| crystal | symmetry | system | method | result | measured |
|---|---|---|---|---|---|
| wurtzite aluminum antimonide | - | - | AM05 | harmonic average of the effective mass of holes over crystal directions 0.212 m0; VRH shear modulus G 28.54 GPa; VRH Young's modulus 72.44 GPa; elastic constant C11 94.27 GPa; elastic constant C12 35.44 GPa | AlSb (F-43m): shear modulus 31.9 GPa, Young's modulus 83 GPa (polycrystal, 298 K); AlSb (zincblende, F-43m): hole mass 0.4 m_e (300 K) |
| NbO2 (niobium dioxide) | C2/m | under biaxial strain of -1.2% in the (100) plane | GGA-PBEsol | mean atomic volume 13.2 Å³ per atom | unstrained NbO2 (I41/a): volume 11.69 Å³/atom (diffraction) |